Simulation summary

PET-MAD-S 1.6 (machine-learned potential) predicts that GePb$_{2}$C$_{2}$Sn (Imm2) has a V/N of 21.7 A^3/atom.
WC gives hcp Sn (P63/mmc) (remark: doubtful) a Fermi-surface average of v$_{F}$ of 13.09 10⁵ m/s.
r2SCAN+SOC predicts that HfSiGe$_{2}$ (Pm) has a density of states within about 0.2 eV of the Fermi energy of 0.536 states/eV per atom and a Fermi-surface average of v$_{F}$ of 4.359 10⁵ m/s.
DFT (PBEsol) predicts that Ba$_{3}$HfSn$_{2}$O$_{9}$ (P4/mmm) (on the lattice of Sr3HfSn2O9) has an electron effective mass of 0.28 m_0.
DFT (PBE) predicts that In3AlAs4 (Cm) (+2% uniaxial strain along [100]) has a longest In bond length in the first coordination shell of 2.707 Å and a ⟨ε$_{⊥}$⟩ of -0.441 %.
HSEsol predicts that TiO$_{2}$ (P3$_{1}$21) has a theoretical minimum vertical band gap of 5.024 eV. When TiO2 (anatase, I41/amd) is measured, the smallest direct gap is 3.5 eV.
DFT (PBEsol) gives InGa$_{3}$Se$_{4}$ (P3m1) (remark: doubtful: it includes the strain energy of another functional's geometry) a formation enthalpy of -0.52 eV per atom.
DFT (r2SCAN) gives Ba2YNbO6 (Fm-3m) (+5.4% shear strain between [110] and [001]) (remark: without LO-TO splitting) a top zone-centre optical mode of 791 cm-1. As measured, unstrained Ba2YNbO6 (Fm-3m) has a highest zone-centre phonon of 806 cm⁻¹ (powder, Raman).